Calculated properties

r2SCAN gives MgC2 [P42/mnm] (+1% biaxial strain in the (001) plane) a volume of 13 Å³/atom.
PBEsol predicts that RuB2 [Pmmn] has a volume of 9 Å³/atom. Experiment gives it a volume of 8.97 Å³/atom (diffraction).
r2SCAN gives SrCuBiTe₃ [#11] a volume of 32 Å³/atom.
rev-vdW-DF2 gives HfGeS [P4/nmm] a volume of 18 Å³/atom. Experiment gives it a volume of 17.25 Å³/atom (diffraction).
HSE06 predicts that Hf₄Nb₄InSn [#65] has a volume of 20 Å³/atom.
r2SCAN+SOC predicts that Sc₃Pd₂Ni [#123] has a volume of 17 Å³/atom.
PBEsol gives CaLa₂Ru [#123] a volume of 31 Å³/atom.
PET-OMAD-S (machine-learned potential) predicts that Mg4SSe3 [Pm-3m] (+0.8% uniaxial strain along [110]) has a volume of 20 Å³/atom.
LDA predicts that Al₃PAsSb [#156] has a volume of 23 Å³/atom.
r2SCAN gives ordered Ba₀.₅Sr₀.₅AgTeF [#99] a volume of 24 Å³/atom.
LDA predicts that Ti₆PdAu [#200] has a volume of 15 Å³/atom.
LDA gives CdHg3TeSe3 [Cm] a volume of 29 Å³/atom.